First-principles data

formula & symmetry & case & functional & remark & result & experimental value \\
\hline
TaP & P-6m2 & on the lattice of MoP & r²SCAN & - & electronic DOS in a window of about ±0.2 eV centered on the Fermi energy 0.141 states/eV per atom & - \\
layered perovskite Sr2MoO4 & I4/mmm & +4.5% shear strain between [001] and [100] & GGA-PBEsol & - & electronic DOS in a window of about ±0.2 eV centered on the Fermi energy 0.355 states/eV per atom; E(ε) − E(0) 5.318 meV/atom; shearing stress 2.730 GPa & - \\
OsRh$_{3}$B$_{8}$ & Amm2 & - & LDA & - & longest Os bond length in the first coordination shell 2.227 angstrom & - \\
ScN (scandium nitride) & F$\bar{4}$3m & in the unit cell of InN & r²SCAN & - & calculated lowest direct bandgap 2.788 eV & unstrained ScN (rock-salt, Fm-3m): smallest direct gap = 2.1 eV \\
MoRh & P4/mmm & - & MACE-MPA-0 (machine-learned potential) & - & K$_{0}$ 290 GPa & - \\
CuInSe$_{2}$ (copper indium diselenide) & P$\bar{4}$m2 & external pressure of 0.5 GPa & PET-MAD-S 1.6 (machine-learned potential) & - & mean atomic volume 24.4 A^3/atom & CuInSe2 (I-42d) at ambient pressure: volume = 24.24 Å³/atom (diffraction) \\
Au$_{3}$La & P4/mmm & - & r²SCAN & - & calculated band gap E$_{g}$ 0.00 eV & - \\
AgInSeS & I2$_{1}$2$_{1}$2$_{1}$ & +2% (010) biaxial strain, out-of-plane dimension fixed & GGA-PBE & - & mean NN distance 2.593 angstrom; shortest S–neighbor distance in the first coordination shell 2.555 angstrom; longest S bond length in the first coordination shell 2.606 angstrom & - \\
La$_{2}$O$_{3}$ (lanthanum oxide) & Pbcn & - & LAK & - & electron band mass 1.67 m_0 & - \\
CaMgNH & I-4m2 & on the lattice of CaMgNF & WC & - & harmonic average of the effective mass of holes over crystal directions 1.043 m_0 & - \\
Au$_{7}$Zn & P2/m & uniaxial [010] strain of +1.5% & GGA-PBE & - & electronic DOS in a window of about ±0.2 eV centered on the Fermi energy 0.297 states/eV per atom & - \\
Na$_{2}$TaNbO$_{6}$ & R3 & ε$_{biax}$ = +2% in the (0001) plane & GGA-PBE & - & E(ε) − E(0) 6.542 meV/atom; mean in-plane stress σ$_{∥}$ (positive = tensile) 4.275 GPa & - \\
Li$_{2}$CdMn$_{3}$O$_{8}$ & R$\bar{3}$m & ε$_{biax}$ = +1.5% in the (11$\bar{2}$0) plane & GGA-PBE & - & lattice constant a 5.850 angstrom; cell parameter along the c axis 16.81 angstrom; density 4.235 g/cc; mean NN distance 1.924 angstrom; shortest O–neighbor distance in the first coordination shell 1.868 angstrom; longest O bond length in the first coordination shell 1.964 angstrom & - \\
InGa$_{2}$Al$_{3}$P$_{6}$ & Pm & - & revTPSS & doubtful: it includes the strain energy of another functional's geometry & ΔH$_{f}$ -0.43 eV atom⁻¹ & - \\
MnFe$_{2}$Al & I4/mmm & - & LDA & - & maximum site-projected spin moment 2.029 Bohr magnetons & - \\
Os$_{2}$GaP & P2$_{1}$ & - & r²SCAN & doubtful & harmonic average of the effective mass of holes over crystal directions 0.681 m_0 & - \\
VN (vanadium nitride) & P4/nmm & external pressure of 2 GPa & GGA-PBE & - & DOS at the Fermi level 0.778 states/eV per atom; average Fermi velocity 4.479 10⁵ m/s & - \\
Li6S2HCl & C2 & - & PBE+D4 & doubtful: it includes the strain energy of another functional's geometry & ΔH$_{f}$ -1.18 eV atom⁻¹ & - \\
quartz-type germanium dioxide & - & - & r²SCAN & doubtful: it includes the strain energy of another functional's geometry & E − E(Pbcn) 49.86 meV/atom & - \\
ZrSiC$_{2}$ & P6$_{3}$mc & - & GGA-PBEsol & - & VRH shear modulus G 44.41 GPa; VRH Young's modulus 122.3 GPa; stiffness matrix element C11 275.3 GPa; stiffness matrix element C12 94.40 GPa; stiffness matrix element C13 125.4 GPa & - \\
MgZnO2 & P-4m2 & at 8 GPa & AM05 & - & mean atomic volume 11.2 A^3/atom & - \\
ordered InP$_{0.5}$Sb$_{0.5}$ & P$\bar{4}$m2 & - & PBE+D3(BJ) & - & ΔH$_{f}$ -0.08 eV atom⁻¹ & - \\
ordered In$_{0.5}$Ga$_{0.5}$N & P$\bar{4}$m2 & - & GGA-PBEsol & - & mean atomic volume 13.3 A^3/atom & - \\
CoNi3Si8 & Cmmm & +1% biaxial strain in the (001) plane, other dimensions held & LDA & - & electronic DOS in a window of about ±0.4 eV centered on the Fermi energy 0.210 states/eV per atom & - \\